Simulation summary

rock-salt ScN (Fm-3m, cubic), +3% biaxial strain in the (111) plane by DFT (r2SCAN) (remark: without LO-TO splitting) → ω_max(Γ) 257 cm^-1 [expt.: ScN (Fm-3m): highest zone-centre phonon = 340.7 cm⁻¹ (film, spectroscopic ellipsometry)]
zinc-blende FeN (F-43m, cubic) by DFT-PBE (remark: without LO-TO splitting) → ω_max(Γ) 626 cm^-1
indium telluride (InTe) (P63/mmc, hexagonal) by DFT (LDA) → V/N 34.5 Å^3/atom [expt.: InTe (Fm-3m): volume = 29.22 Å³/atom (diffraction)]
strontium hafnium ruthenium oxide (Sr3Hf2RuO9) (P4/mmm, tetragonal), on the lattice of Sr3Ti2RuO9 by DFT-PBEsol → DOS within ~0.4 eV of E_F 0.239 states/eV per atom, spin polarization around the Fermi energy 0.87 %, maximum local spin moment 0.111 μB
body-centered cubic Ta by revPBE → elastic tensor component C44 74.39 GPa, Poisson's ratio (Hill) 0.353, isotropic aggregate V_P 4.169 km/s, transverse sound velocity v_t of the polycrystalline aggregate 1.986 km/s, Debye characteristic temperature from elastic data 251.2 K [expt.: C44 = 82 GPa (bcc, 300 K, adiabatic), Poisson's ratio = 0.35 (bcc, soft annealed), longitudinal speed of sound = 4100 m/s (bcc), transverse speed of sound = 2036 m/s, or 2.036 km/s (293 K), Debye temperature = 230 K (approximate value)]
Na2BiSbO4 (C2), C2 order with 67% unlike pairs by DFT-PBE → total energy minus that of the C2 configuration in which 100% of pairs are unlike 2.887 meV atom⁻¹
Pd2CuAg (C2/m) by EAM (force field) → Voigt–Reuss–Hill shear modulus 40.85 GPa, VRH Young's modulus 112.8 GPa, Poisson's ratio (Hill) 0.381, isotropic aggregate V_P 4.416 km/s, transverse sound velocity v_t of the polycrystalline aggregate 1.938 km/s, Debye characteristic temperature from elastic data 266.1 K
CaF2 (Fm-3m), +0.5% uniaxial strain along [001] by PBE+D3(BJ) → E_strained − E_unstrained 0.096 meV atom⁻¹, longitudinal stress in uniaxial tension (+) or compression (−) 0.705 GPa